| compound | space group | lab value | functional | result |
|---|---|---|---|---|
| α-diarsenic tritelluride | #12 | volume 28.47 Å³/atom (diffraction) | SevenNet-l3i5+D3(BJ) (machine-learned potential) | mean atomic volume 27.5 A^3/atom |
| TiSi2C3 | #44 | - | RPA@r2SCAN | heat of formation -0.13 eV per atom |